Simulation summary

Task: estimate the GW (G0W0 from PBEsol) result for a freestanding sheet of ordered Hf0.8Zr0.2Se2.
Answer: theoretical band gap 1.76 eV

Task: estimate the PBEsol result for m-Nb12O29 (+1.6% equibiaxial strain in (100)).
Answer: theoretical band gap 0.00 eV

Task: estimate the vdW-DF2 result for Pb2IrO4 in P4/mmm.
Answer: theoretical band gap 0.00 eV

Q: What does M08-SO give for strontium hafnate in Cmcm?
A: The theoretical band gap is 8.43 eV.
When SrHfO3 (cubic perovskite, Pm-3m) is measured, the band gap is 6.1 eV.

Q: What does PBEsol give for ordered SnSe0.25S0.75 in Pm (-1.2% equibiaxial strain in (010))?
A: The theoretical band gap is 0.17 eV.
Experimentally, SnSe0.25S0.75 (alloy, orthorhombic, Pnma) has a smallest direct gap of 1.2 eV (film, UV-Vis transmission).

Task: estimate the HSE06 result for Hg2O8Pd2Pt in C2/m.
Answer: theoretical band gap 2.16 eV

Task: estimate the HSEsol result for Cu2MnRh5 in I4/mmm (-0.8% equibiaxial strain in (100)).
Answer: theoretical band gap 0.00 eV

Task: estimate the MGGAC result for C2H4P4 in Cc (at 3 GPa).
Answer: theoretical band gap 1.45 eV

Task: estimate the vdW-DF2 result for MoCo3NiSi7 in Pmm2.
Answer: theoretical band gap 0.00 eV

Task: estimate the HSE06 result for CGaV2 in P6_3/mmc (+2% equibiaxial strain in (0001)).
Answer: theoretical band gap 0.00 eV

Task: estimate the LDA result for CoIr2Zn in P4mm.
Answer: theoretical band gap 0.00 eV

Task: estimate the HSE06 result for CoFe2Mn3 in P2/m (-1.5% equibiaxial strain in (010)).
Answer: theoretical band gap 0.00 eV

Task: estimate the PBEsol+U result for CoGdPbSi2 in Aem2.
Answer: theoretical band gap 0.00 eV

Q: What does M06-SX give for Cd3SeSn2Te4 in Cm?
A: The theoretical band gap is 1.23 eV.

Task: estimate the HSE03+SOC result for Au2CuPd7Sn2 in Cm.
Answer: theoretical band gap 0.00 eV

Q: What does GW (G0W0 from PBEsol) give for CoIn3Mg in Pm-3m?
A: The theoretical band gap is 0.00 eV.

Q: What does HSE03 give for Br6CsKU in F-43m (remark: doubtful)?
A: The theoretical band gap is 0.00 eV.

Task: estimate the mBEEF result for C3Cr2Ti2 in R3m.
Answer: theoretical band gap 0.00 eV

Q: What does PBEsol give for tungsten pentoxide in C2/c ((001) plane strained biaxially by -3%, remaining dimensions unchanged)?
A: The theoretical band gap is 0.00 eV.

Task: estimate the PBEsol result for Al3As5Ga4P2 in Imm2 (under 4 GPa).
Answer: theoretical band gap 1.19 eV

Task: estimate the HSE12 result for Y2PdMn3Ga4 in P-4m2.
Answer: theoretical band gap 0.00 eV

Q: What does HSE06 give for V8W in I4/mmm?
A: The theoretical band gap is 0.00 eV.

Q: What does HSE06+D3(BJ) give for Sb2O3 in P21/m (at 6 GPa)?
A: The theoretical band gap is 3.19 eV.
When Sb2O3 (phase not stated) at ambient pressure is measured, the band gap is 4.2 eV.

Q: What does r2SCAN+D3(BJ) give for Ga3SSe2 in P3m1?
A: The theoretical band gap is 1.44 eV.

Task: estimate the TM result for B6V5 in Cmmm (+1.2% equibiaxial strain in (001)).
Answer: theoretical band gap 0.00 eV

Task: estimate the vdW-DF3-opt1 result for TaAsSe in Immm (on the lattice of TaAsTe).
Answer: theoretical band gap 0.00 eV

Q: What does optB88-vdW give for Se8TaTi2V in P-1 (fixed TaVSn2Se8 cell)?
A: The theoretical band gap is 0.00 eV.

Q: What does optB88-vdW give for Ti2ZnZr2 in Cmmm?
A: The theoretical band gap is 0.00 eV.

Task: estimate the HSE06 result for magnesium metastannate in P4/mbm.
Answer: theoretical band gap 3.21 eV
Experiment gives MgSnO3 (phase not stated) an optical gap of 3.38 eV (film, direct allowed, spray-deposited from 1:1 Mg:Sn solution, annealed at 500 C, Tauc plot).

Q: What does CAM-B3LYP give for CuNb13O33 in C2/m ((100) plane strained biaxially by +4.5%, remaining dimensions unchanged) (remark: doubtful: the k-mesh, or the interpolation on it, may be too coarse)?
A: The theoretical band gap is 5.95 eV.

Task: estimate the HSE06 result for Mn4Ta5W in P4/mmm (under 3 GPa).
Answer: theoretical band gap 0.00 eV

Q: What does v2-sregTM give for manganese tetraboride in Immm?
A: The theoretical band gap is 0.00 eV.